Calculated properties

compound & symmetry & system & measured & functional & remark & result \\
\hline
V$_3$Ga & Cmmm, orthorhombic & - & - & DFT-r2SCAN & - & density of states within about 0.2 eV of the Fermi energy 0.904 states/eV per atom; average Fermi velocity 3.250 10⁵ m/s \\
δ-WN & P-6m2 & +1.6% biaxial strain in the (0001) plane, other dimensions held & - & DFT-PBEsol & doubtful & E$_{strained}$ − E$_{unstrained}$ 13.46 meV atom⁻¹ \\
PdFe & R$\bar{3}$m, rhombohedral & - & - & PET-OMat-S (machine-learned potential) & - & G$_{Hill}$ 62.50 GPa; Hill-averaged Young's modulus 165.8 GPa; elastic tensor component C$_{11}$ 242.9 GPa; elastic tensor component C$_{12}$ 122.4 GPa; elastic tensor component C$_{13}$ 98.36 GPa; elastic tensor component C$_{33}$ 310.8 GPa \\
RuTaO$_4$ & Cmmm, orthorhombic & - & - & DFT-r2SCAN & doubtful: it includes the strain energy of another functional's geometry & formation energy per atom -2.16 eV/atom \\
GeSe & - & freestanding sheet, +1.5% in-plane biaxial strain & - & DFT-PBE & - & E$_{strained}$ − E$_{unstrained}$ 2.365 meV atom⁻¹; mean normal membrane stress (tension positive) 0.721 N/m \\
AgY$_3$S$_3$TeSe & P$\bar{6}$, hexagonal & - & - & DFT-PBEsol & - & formation energy per atom -1.15 eV/atom \\
NbW$_3$SSe$_7$ & P3m1, trigonal & under uniaxial strain of -1% in the [1$\bar{1}$00] direction & - & GFN1-xTB (tight binding) & - & density of states within about 0.4 eV of the Fermi energy 0.299 states/eV per atom; E$_{strained}$ − E$_{unstrained}$ 0.850 meV atom⁻¹; σ (uniaxial, tension positive) -1.473 GPa \\
ordered In$_{0.375}$Ga$_{0.5}$Al$_{0.125}$Se & P3m1, trigonal & - & - & PBE+D3(BJ) & - & calculated band gap E$_g$ 0.62 eV \\
PbGe$_2$Te$_3$ & P$\bar{3}$m1, trigonal & - & - & PET-MAD-S 1.6 (machine-learned potential) & without LO-TO splitting & highest phonon wavenumber at q = 0 (without LO–TO splitting) 154 cm-1 \\
TaN & P-62m & -1.5% biaxial strain in the (10-10) plane & unstrained TaN (P-62m): volume 11.34 Å³/atom (diffraction) & DFT-PBEsol & - & mean atomic volume 11.0 A^3/atom \\
TaNb$_2$P$_3$ & Fdd2, orthorhombic & - & - & PET-OMAD-S (machine-learned potential) & - & mean atomic volume 15.5 A^3/atom \\
K2PdAs2 & Cmcm & - & a = 6.536, b = 14.121, c = 6.025 Å (on the paper's own axes) & DFT-PBE & - & mass per unit volume 3.792 g/cm³; average nearest-neighbor distance ⟨d$_{NN}$⟩ 2.847 angstrom; a-axis length 6.588 angstrom; b 14.59 angstrom; unit-cell parameter c 6.098 angstrom; average distance from the K site to the atoms in its nearest-neighbour shell 3.703 angstrom \\